IrRhZn4Si2 (space group P-6m2)
functional: HSE06
remark: doubtful: it includes the strain energy of another functional's geometry
formation energy: -0.52 eV per atom

Pt2NiAl3 (space group R3m)
functional: r2SCAN+rVV10
formation energy: -0.67 eV per atom

ZrIrPdAl (space group F4̄3m, cubic)
functional: PET-OMat-S (machine-learned potential)
formation energy: -0.86 eV per atom

Fe₄Co₄Si₃Ge (space group Pm, monoclinic)
functional: PBEsol
formation energy: -0.38 eV per atom

Cu₂TiSeTe₂ (space group Cmc2₁, orthorhombic)
functional: PBEsol
formation energy: -0.39 eV per atom

Ti₃Nb₂W₂N₇ (space group P3m1, trigonal)
functional: MACE-MPA-0 (machine-learned potential)
formation energy: -1.06 eV per atom

Ba6NiCu (space group P-31c)
functional: BLYP
remark: doubtful: it includes the strain energy of another functional's geometry
formation energy: -0.01 eV per atom

SnInS₂Br (space group P2₁/m, monoclinic)
functional: r2SCAN+rVV10
formation energy: -0.79 eV per atom

MoIr2 (space group Cmcm)
functional: LDA
remark: doubtful: it includes the strain energy of another functional's geometry
formation energy: -0.36 eV per atom

Au₄In₅Sn₃ (space group R3m, rhombohedral)
functional: r²SCAN
formation energy: -0.22 eV per atom

orthorhombic CaZrO₃ (space group Pnma, orthorhombic)
functional: LDA
remark: doubtful: it includes the strain energy of another functional's geometry
formation energy: -3.73 eV per atom
expt.: formation enthalpy -1776 kJ/mol, or -3.682 eV/atom (powder, 298.15 K, hydrofluoric acid solution calorimetry)

Nb₄Mo₂Si₃Ge (space group Amm2, orthorhombic)
functional: PBEsol
formation energy: -0.55 eV per atom

ScAl₂N₃ (space group Cm, monoclinic)
functional: PET-OMAD-S (machine-learned potential)
formation energy: -1.51 eV per atom

Sr₂Ca₂Sn₃PbTe₈ (space group C2/m, monoclinic)
functional: HSE06
formation energy: -1.06 eV per atom

Zr₁₂PdIn₃ (space group P4/mmm, tetragonal)
functional: PET-OMat-S (machine-learned potential)
formation energy: -0.23 eV per atom

HfNiSi₃ (space group Cmmm, orthorhombic)
functional: HSE06
remark: doubtful: it includes the strain energy of another functional's geometry
formation energy: -0.58 eV per atom